According to SevenNet-0 (machine-learned potential), LiCa2AgP2 in P-6m2 has a formation energy from the elements of -0.88 eV per atom.

At the HSE level, CaCdOS in P6$_3$mc (with the lattice vectors of CaZnOS) shows a calculated E$_g$^dir of 3.286 eV.

According to GLLB-SC, SiO2 in P42/mnm (on the lattice of GeO2) has a directionally averaged hole effective mass (harmonic mean) of 1.583 m₀.

According to GGA-PBEsol, ScCr$_2$AlO$_6$ in R3 (ε = +1.6% along [0001], all other strain components zero) has a largest atomic spin magnetic moment of 2.811 μB, a magnetocrystalline anisotropy energy (positive for an easy axis) of -0.003 meV per atom, a volumetric magnetocrystalline anisotropy K$_{mc}$ (positive for easy axis, negative for easy plane) of -0.042 MJ/m³, an orbital magnetic moment of the most magnetic element of -0.029 μB, an E$_{strain}$ of 2.229 meV per atom and an axial stress under uniaxial loading (tensile positive) of 5.071 GPa.

Measurements on CsPbCl3 (Pm-3m) find a volume of 35.22 Å³/atom (diffraction). According to MACE-MPA-0 (machine-learned potential), cubic CsPbCl3 in Pm-3m has a V/N of 38.1 Å3/atom.

At the TM level, CaSnC$_2$O$_6$ in R$\bar{3}$ shows a threshold energy for strong absorption (10 per micrometer) of 3.650 eV, a reflectance at 589 nm of 12.11 %, a n(589 nm) of 2.068, an Im(ñ) at 589 nm of 0.000, a n(193 nm) of 2.200 and an Im(ñ) at 193 nm of 0.777.

At the DFT-LDA level, alpha-oxygen (O) (biaxial ε$_∥$ = -4.5%, (100) plane) shows an electron band mass of 2.11 m₀.

According to rVV10, C$_5$H$_5$Cl$_3$GaN in P2$_1$/c has an isotropic shear modulus μ (Hill approximation) of 4.54 GPa, an E$_{VRH}$ of 12.08 GPa and a Voigt-Reuss-Hill Poisson ratio ν$_{VRH}$ of 0.329.